DFT (PBEsol) run on rhombohedral Sr2CoAl (#160) finished: elastic tensor component C13 = 11.13 GPa, elastic tensor component C33 = 29.17 GPa, elastic tensor component C44 = 4.87 GPa, Poisson's ratio (Voigt–Reuss–Hill average) = 0.362, longitudinal sound velocity vl (polycrystalline) = 3.135 km s⁻¹, transverse sound velocity vt of the polycrystalline aggregate = 1.458 km s⁻¹
HSE06+D3(BJ) run on monoclinic CuOF (#12) finished: density of states N(E) averaged over approximately EF ± 0.2 eV = 0.191 states/eV per atom, near-EF spin polarization = -100 %, max. atomic spin moment ms = 0.441 μ_B
r²SCAN+D3(BJ) run on hexagonal TiSe2 (#186), (0001) biaxial strain, ε = -1% finished: lattice parameter along the a axis = 3.501 Å, c-axis lattice parameter = 12.36 Å, ρ_calc = 5.210 g/cm^3, nearest-neighbor distance averaged over all atoms = 2.538 Å, minimum first-shell coordination distance d_min of Se = 2.537 Å, first-shell Se bond distance (max.) = 2.542 Å [lab value: unstrained TiSe2 (hexagonal, P-3m1): density = 5.26 g/cm³]
r²SCAN+rVV10 run on pyrochlore Lu2V2O7, FM ordering (remark: doubtful: it includes the strain energy of another functional's geometry) finished: enthalpy of formation = -3.31 eV/atom
r2SCAN meta-GGA run on ZnIn5 (Cmmm) finished: ρ_calc = 7.279 g/cm^3, nearest-neighbor distance averaged over all atoms = 3.182 Å, lattice parameter along the a axis = 4.506 Å, b = 14.41 Å, c-axis lattice parameter = 4.493 Å, ⟨dNN⟩ (Zn site, 12-fold coordination) = 3.209 Å
DFT (PBEsol) run on cubic Tl2WBr6 (#225) finished: volume = 28.9 Å³/atom
r2SCAN meta-GGA run on tetragonal Fe3Co3Ni (#107), (110) biaxial strain, ε = +1.2% finished: volume = 11.3 Å³/atom
TPSSh run on Y2SeO6 (I-42m), -2% biaxial strain in the (110) plane finished: calculated minimum direct energy gap = 4.983 eV
DFT (PBEsol) run on monoclinic Cd3ZnS2Te2 (#6) finished: enthalpy of formation = -0.48 eV/atom
PET-OMat-S (machine-learned potential) run on orthorhombic Ag2CdSnSe2Te2 (#39) finished: volume = 32.1 Å³/atom
r²SCAN+SOC run on tetragonal Hf2Ti2IrCu (#123) finished: volume = 16.9 Å³/atom
HSE06 hybrid DFT run on tetragonal Rh3Cd2In (#123) finished: density of states N(E) averaged over approximately EF ± 0.2 eV = 0.343 states/eV per atom, G_Hill = 67.20 GPa, polycrystalline Young's modulus (Hill) = 176.2 GPa, elastic tensor component C11 = 208.9 GPa, elastic tensor component C12 = 131.4 GPa, elastic tensor component C13 = 129.6 GPa
DFT (PBEsol) run on trigonal Ge6SiC (#156), (0001) biaxial strain, ε = -1.2% finished: calculated VBM–CBM gap = 0.00 eV
r2SCAN meta-GGA run on ZrRuCoGa (P4/nmm) finished: density of states N(E) averaged over approximately EF ± 0.4 eV = 0.459 states/eV per atom, near-EF spin polarization = -7.95 %
HSE06 hybrid DFT run on hexagonal Ni7Pt2 (#189) (remark: doubtful: the cell isn't fully relaxed) finished: calculated VBM–CBM gap = 0.00 eV
PET-OMAD-S (machine-learned potential) run on Be2Sn2P3Sb (C2), on the lattice of Be2Sn2P3As finished: G_Hill = 40.42 GPa, polycrystalline Young's modulus (Hill) = 104.8 GPa, Poisson's ratio (Voigt–Reuss–Hill average) = 0.296, longitudinal sound velocity vl (polycrystalline) = 5.354 km s⁻¹, transverse sound velocity vt of the polycrystalline aggregate = 2.883 km s⁻¹, θD^el = 352.6 K
EAM (force field) run on tetragonal CoNi5Al (#107) (remark: doubtful: it relaxed to a cell whose proportions differ from the given one's by over 8%) finished: elastic tensor component C44 = 69.15 GPa, Poisson's ratio (Voigt–Reuss–Hill average) = 0.293, longitudinal sound velocity vl (polycrystalline) = 4.976 km s⁻¹, transverse sound velocity vt of the polycrystalline aggregate = 2.690 km s⁻¹, θD^el = 394.3 K
r2SCAN meta-GGA run on monoclinic Nb2IrAl5 (#12) finished: ρ_calc = 6.733 g/cm^3, nearest-neighbor distance averaged over all atoms = 2.758 Å, lattice parameter along the a axis = 9.792 Å, b = 5.601 Å, c-axis lattice parameter = 5.515 Å, conventional unit-cell parameter β = 123.2 deg
r2SCAN meta-GGA run on orthorhombic InS (#58) finished: calculated minimum direct energy gap = 2.132 eV [lab value: smallest direct gap = 2.58 eV (orthorhombic, single crystal, 10 K, optical absorption)]
DFT-LDA run on monoclinic SbP5 (#8) finished: calculated VBM–CBM gap = 0.00 eV
DFT (PBEsol) run on tetragonal Mg6LaSc (#123) finished: density of states N(E) averaged over approximately EF ± 0.2 eV = 0.567 states/eV per atom
r2SCAN meta-GGA run on rhombohedral Hg5Se4Te (#160), (0001) biaxial strain, ε = -3% finished: volume = 29.8 Å³/atom
r²SCAN+D3(BJ)-ATM run on monoclinic C5H8Cl8V2O5 (#14) finished: enthalpy of formation = -0.93 eV/atom
HSE06 hybrid DFT run on 2H-Si finished: ρ_calc = 2.328 g/cm^3, nearest-neighbor distance averaged over all atoms = 2.348 Å, lattice parameter along the a axis = 3.825 Å, c-axis lattice parameter = 6.324 Å, smallest separation between any silicon atom and another atom = 2.348 Å [lab value: a = 3.8, c = 6.28 Å (δ-Si, α-La type, decompressed from β-Si); Si (phase not stated): density = 2.33 g/cm³ (77 K)]
PET-OMat-S (machine-learned potential) run on tetragonal V4W5 (#139) finished: volume = 14.9 Å³/atom
r2SCAN meta-GGA run on MgZn4Se4Te (Imm2), -2.4% biaxial strain in the (001) plane finished: volume = 24.0 Å³/atom
HISS run on rhombohedral C4Cl3CoO4Si (#146) finished: electron effective mass m* = 4.11 m0
r²SCANh run on C9H8BrNO2 (P-1), at 2 GPa finished: calculated minimum direct energy gap = 2.582 eV
r2SCAN meta-GGA run on orthorhombic CaPb2Te3 (#71), -0.5% uniaxial strain parallel to [010] finished: first-shell Ca bond distance (max.) = 3.230 Å, mean transverse normal strain = 0.037 %
TPSS run on Al6Si5 (R-3c), -1% uniaxial strain along [0001] finished: harmonic average of the effective mass of holes over crystal directions = 0.378 m0, total energy per atom referenced to zero strain = 0.934 meV/atom, uniaxial stress (tension positive) = -1.542 GPa
PET-OMat-S (machine-learned potential) run on Ru6PtPd (Fm-3m) (remark: without LO-TO splitting) finished: highest phonon wavenumber at q = 0 (without LO–TO splitting) = 214 cm^-1
BLYP run on TaPt5 (C2/m) finished: density of states N(E) averaged over approximately EF ± 0.2 eV = 0.718 states/eV per atom